First-principles data

Eu3Al2P4 (C2/c, #15) by PBE+U => cell volume per atom 24 A^3/atom
C (R-3) by Tersoff (force field) (remark: doubtful) => cell volume per atom 5 A^3/atom [expt.: C (Fd-3m): volume 5.67 Å³/atom (313 K, diffraction)]
BiTiO3 (Pm-3m, #221), at 4 GPa by DFT (PBEsol) => cell volume per atom 12 A^3/atom
Ca3NCl3 (Pm-3m, #221), at 2 GPa by PET-MAD-S 1.6+D3(BJ) (machine-learned potential) => cell volume per atom 21 A^3/atom
In3GaP3As (Pmm2, #25) by PW91 => cell volume per atom 26 A^3/atom
ordered Mg0.75Zn0.25O (P4/mmm, #123), at 20 GPa by DFT-LDA => cell volume per atom 8 A^3/atom
NbTi3Si2Ge2 (Pmmm), -2% uniaxial strain along [001] by r2SCAN meta-GGA => cell volume per atom 16 A^3/atom
PtPd2NiSi2 (P-4m2, #115), -1.5% biaxial strain in the (100) plane by PET-OMat-S (machine-learned potential) => cell volume per atom 15 A^3/atom